Within DFT-PBE, WCoGe (P-62m) (on the lattice of WPdGe) is found to have a magnetic moment of 0.5 μB/atom.
tetragonal ordered SrZr0.5Ti0.5O3 (P4mm) was studied in DFT-PBEsol, where its energy per atom referenced to the Pmm2 structure equals 2.24 meV/atom.
CuAl2-type AgIn2 (+1.6% isotropic strain within the (001) plane) was studied in DFT (LDA) (remark: doubtful: the k-mesh, or the interpolation on it, may be too coarse), where its density of states within about 0.2 eV of the Fermi energy equals 0.394 states/eV per atom, its strain energy equals 2.933 meV/atom and its mean in-plane normal stress in the tension-positive convention equals 1.067 GPa.
A two-dimensional (2D) nanosheet of lead selenide was studied in PET-MAD-S 1.6 (machine-learned potential), where its frequency of the lowest Γ-point optical mode (negative values denote imaginary frequencies) equals 25.60 1/cm.
Within DFT (LDA), hexagonal Re6 Sc1 Sn6 (P6/mmm) is found to have a density of states within about 0.4 eV of the Fermi energy of 0.892 states/eV per atom.
NaCl-type scandium monosulfide was studied in r2SCAN+rVV10, where its density of states within about 0.2 eV of the Fermi energy equals 0.489 states/eV per atom and its mean magnitude of the group velocity on the Fermi surface equals 7.839 10⁵ m/s.
Within DFT-PBE, trigonal lanthanum yttrium oxide (P3m1) (+2.4% axial strain in the [1-100] direction) is found to have a strain energy of 0.717 meV/atom and a tension-positive uniaxial stress of 0.705 GPa.
Within DFT-PBEsol, W2MoO9 (Cmmm) (+3% biaxial strain in the (001) plane) is found to have a lattice constant a of 7.625 Å, a b-axis lattice constant of 13.17 Å, a lattice constant c of 3.789 Å, a ρ of 5.303 g/cm3, a nearest-neighbor distance averaged over all atoms of 1.920 Å and a shortest center-to-vertex distance in the W coordination polyhedron of 1.894 Å.
rhombohedral Bi2 O6 Sr1 Ti1 (R32) was studied in AM05, where its conduction-band effective mass equals 0.85 m_0.
rhombohedral Bi2 S1 Te2 (R-3m) (+1.2% isotropic strain within the (0001) plane) was studied in PBE+D3(BJ), where its calculated band gap E_g equals 0.0 eV. Experiment gives unstrained Bi2 S1 Te2 (R-3m) a band gap of 0.22 eV (polycrystal, from the Seebeck coefficient against temperature).
BiAgO2 (R-3m) was studied in DFT-PBEsol, where its average volume per atom equals 18 Å³/atom.
trigonal ordered In0.5Al0.5P (P3m1) was studied in DFT-PBE, where its formation enthalpy equals -0.4 eV per atom.
tetragonal Mo1 O5 W1 (I4mm) (under 5 GPa) was studied in DFT-PBEsol, where its lattice constant a equals 5.202 Å, its lattice constant c equals 8.743 Å, its ρ equals 5.051 g/cm3, its nearest-neighbor distance averaged over all atoms equals 1.846 Å and its average W-site bond length (5 nearest neighbors) equals 1.858 Å.
ZrMoCN (P-3m1) (-1.5% biaxial strain in the (0001) plane) was studied in DFT-PBEsol, where its lattice constant a equals 2.979 Å, its lattice constant c equals 11.60 Å, its ρ equals 7.946 g/cm3, its nearest-neighbor distance averaged over all atoms equals 2.207 Å, its shortest center-to-vertex distance in the Zr coordination polyhedron equals 2.305 Å and its longest Zr–neighbour distance in the first coordination sphere equals 2.350 Å.
Within DFT-r2SCAN, orthorhombic Al1 Ga2 N3 (Imm2) (+1% axial strain in the [010] direction) is found to have a longest Al–neighbour distance in the first coordination sphere of 1.895 Å and a strain averaged over the two transverse directions of -0.247 %.
alpha-magnesium sulfate (-0.75% axial strain in the [010] direction) was studied in DFT-PBEsol, where its conduction-band effective mass equals 0.50 m_0.
Within PET-OMAD-S (machine-learned potential), monoclinic Ge1 Pd1 Pt1 Si1 (Cc) is found to have an average volume per atom of 15 Å³/atom.
cubic ordered Cd0.75Hg0.25Te (P-43m) (+1% isotropic strain within the (001) plane) was studied in PET-OMat-S+D3(BJ) (machine-learned potential), where its average volume per atom equals 35 Å³/atom.
Within DFT-PBE, orthorhombic O4 Ti1 W1 (Cmmm) (+1.2% isotropic strain within the (001) plane) is found to have a density of states within about 0.2 eV of the Fermi energy of 0.629 states/eV per atom, a strain energy of 4.047 meV/atom and a mean in-plane normal stress in the tension-positive convention of 4.747 GPa.
MnTe (P63/mmc) (+2.4% biaxial strain in the (0001) plane) was studied in DFT (LDA) (remark: doubtful), where its density of states within about 0.2 eV of the Fermi energy equals 0.257 states/eV per atom.
Within DFT-PBEsol, trigonal Al2 As1 Ga1 P2 (P3m1) is found to have an elastic stiffness constant C33 of 160.6 GPa, an elastic stiffness constant C44 of 39.64 GPa, a ν_H of 0.264, an empirically predicted hardness H_V of 6.853 GPa, a polycrystalline longitudinal sound velocity of 6.438 km/s and a transverse sound velocity v_t of the polycrystalline aggregate of 3.648 km/s.
orthorhombic Li2 Mn1 Nb1 O4 (Imma) (+1.5% isotropic strain within the (010) plane) was studied in DFT-PBE, where its magnetic moment equals 0.6 μB/atom.
Within DFT-r2SCAN, monoclinic Al1 N6 Sc5 (C2/m) (+1.5% axial strain in the [100] direction) is found to have a calculated minimum direct energy gap of 1.044 eV.
monoclinic ordered Hf0.5Ti0.5O2 (P2_1/m) was studied in MACE-MPA-0 (machine-learned potential), where its formation enthalpy equals -3.4 eV per atom. In experiments on HfTiO4 (orthorhombic alpha-PbO2 type, disordered, Pbcn), the formation enthalpy is -2034 kJ/mol, or -3.513 eV/atom (powder, 298 K, oxide-melt solution calorimetry with tabulated oxide enthalpies).